Na2Pd(NO2)4 (Pna21): calculated and measured properties

Volume
- calculated, DFT-r2SCAN: 13.08 Å³/atom
- measured: 13.28 Å³/atom (diffraction)